NaHF2 (Pnnm), V_H^{×} center, simulation box of 32 atoms; PBEsol+SOC; net spin moment of the cell: 1 μB; largest spin moment on one atom: 0.446 μB; largest orbital moment on one atom, in size: 0.005 μB
Fe4Co8In3Ga (Pm-3m); DFT-LDA (remark: doubtful: it includes the strain energy of another functional's geometry); energy of mixing from FeCo2Ga and FeCo2In in the Fm-3m structure: 4.157 meV/atom
K2PdF4 (C2/m), (110) surface, 5.0 Å film; r2SCAN meta-GGA; electron affinity: 2.30 eV
Ti2TaGe2 (P4/mbm); SCAN+rVV10; theoretical band gap: 0.00 eV
HfMn2O3 (P-62c); SOGGA11; density of states within about 0.4 eV of the Fermi level: 0.485 states/eV per atom; spin polarisation near the Fermi level: -6.63 %; largest spin moment on one atom: 3.633 μB; energy of mixing from HfO and MnO in the P-62m structure: -207.7 meV/atom
Ba6Ge2O (P2_1/c), F_O center, site fraction 1/4; HSE06 hybrid DFT (remark: doubtful); theoretical widest gap near the Fermi level: 0.293 eV; theoretical gap between filled and empty levels: 0.000 eV
YRh4Ge2 (P4_2/mnm), (001) face, t_film = 3.8 Å; DFT (PBEsol); density of states within about 0.2 eV of the Fermi level: 0.726 states/eV per atom
Ga4BP4Sb (R3m); MACE-MPA-0 (machine-learned potential); shear modulus (Hill average): 29.66 GPa; Young's modulus (Hill average): 78.59 GPa; elastic constant C11: 103.8 GPa; elastic constant C12: 47.42 GPa; elastic constant C13: 58.52 GPa; elastic constant C33: 151.7 GPa
Ti2Ir6B (Fm-3m), neutral B vacancy, 36-atom cell; DFT-LDA; density of states within about 0.4 eV of the Fermi level: 0.366 states/eV per atom
GeSi4O10 (Cm), F_O center (site 3 of 7), site fraction 1/20; HSE06 hybrid DFT; theoretical widest gap near the Fermi level: 3.955 eV; theoretical gap between filled and empty levels: 1.413 eV; net spin moment of the cell: 1 μB; largest spin moment on one atom: 0.186 μB
Sr4N2BrI (R-3m), neutral Sr vacancy (site 1 of 2), 32-atom cell, from the pure elements; DFT (PBEsol); formation energy: 4.57 eV
Pt2SSe2Te (P2_1), two-dimensional structure, 4-layer; HSE06 hybrid DFT (remark: doubtful); ionization potential: 6.17 eV
ScCuGa2 (Cmcm); r2SCAN+SOC; density of states within about 0.2 eV of the Fermi level: 0.391 states/eV per atom
CuMnBr6 (C2/m); rVV10; lattice constant a: 6.337 Å; lattice constant b: 10.99 Å; lattice constant c: 6.158 Å
KNi2Sb2P2 (Immm), (100) face, t_film = 15.7 Å; MACE-MPA-0 (machine-learned potential); surface energy: 0.57 J/m²
La4RuGa2 (P1), Ru_La^{×} center (site 4 of 8), simulation box of 28 atoms; r2SCAN meta-GGA (remark: doubtful: a reported test of magnetic order or of stability may not show what is said of it); density of states within about 0.4 eV of the Fermi level: 0.789 states/eV per atom
TaNb2Mo3 (Amm2), (010) face, t_film = 9.6 Å; HSE06 hybrid DFT; density of states within about 0.2 eV of the Fermi level: 0.743 states/eV per atom
Ag14InSn (P4/mmm), O_i^{×} center, simulation box of 32 atoms; r2SCAN meta-GGA; largest shift of a host atom: 0.247 Å
CsGaP (Immm), Si_P center, site fraction 1/10; r2SCAN meta-GGA; lattice constant a: 3.885 Å; lattice constant b: 9.574 Å; lattice constant c: 10.77 Å; mean distance from the doped site to its 2 nearest neighbours: 2.324 Å; change in volume per atom: 0.848 %
Cs2ThI6, (111) thin film, thickness ≈ 14 Å, indices referred to the ordered cell, Br substituted for the outermost I; HSE06 hybrid DFT; theoretical band gap: 4.37 eV
MoNi3 (P6_3/mmc), (10-10) face, t_film = 8.7 Å; HSE06 hybrid DFT; work function: 4.67 eV
InGaPAs (R3m), V_As^{×} center (site 2 of 4), simulation box of 48 atoms; vdW-DF-C09 (remark: doubtful: the moment doesn't fit the electron count, so bands are partly filled on this k-mesh); theoretical gap between filled and empty levels: 0.000 eV
TaMoSe4 (Pmma); HISS; theoretical band gap: 0.00 eV
BaMg2Ge2 (I4/mmm), (100) face, t_film = 9.2 Å; DFT-LDA (remark: doubtful: it includes the strain energy of another functional's geometry); surface energy: 1.02 J/m²
Mg2Pd4Sn3, (001) film, about 9 Å thick ({0001} on the underlying hexagonal axes), with Si for the outermost Sn; DFT (PBEsol); mean distance to the nearest neighbour: 2.556 Å; height between the outermost atoms: 6.255 Å; distance from a replaced site to the nearest atom of the rest of the film: 2.410 Å
Ba2TiSnO6 (Amm2), Sn_i^{×} center, 30-site supercell, all Δμ = 0 relative to the elemental phases; r2SCAN meta-GGA; formation energy: 10.06 eV
SnS (I4/m); DFT (PBEsol); formation energy: -0.39 eV per atom [experimental value: SnS (Pnma): formation enthalpy = -100 kJ/mol (298 K)]
Ge3As2P (C2/m), two-dimensional structure, layer count 1; r2SCAN+rVV10 (remark: doubtful: it includes the strain energy of another functional's geometry); formation energy: 0.03 eV per atom
MgNiSi (Pnma), (010) face, t_film = 9.9 Å; DFT-LDA; density of states within about 0.2 eV of the Fermi level: 0.433 states/eV per atom
Fe3Co2Ni7 (C2), (001) face, t_film = 12.1 Å; BEEF-vdW (remark: doubtful: it includes the strain energy of another functional's geometry); surface energy: 2.14 J/m²
wurtzite ZnTe (P63mc), Pb substituting for Zn, 1 in 18; HSE06 hybrid DFT; theoretical widest gap near the Fermi level: 1.505 eV; theoretical gap between filled and empty levels: 1.505 eV [experimental value: ZnTe (P63mc): band gap = 2.3 eV (nanostructure, micro-photoluminescence of single nanowires at room temperature)]
BeHg3S4 (P-43m); r2SCAN meta-GGA; mean electron effective mass: 0.11 electron masses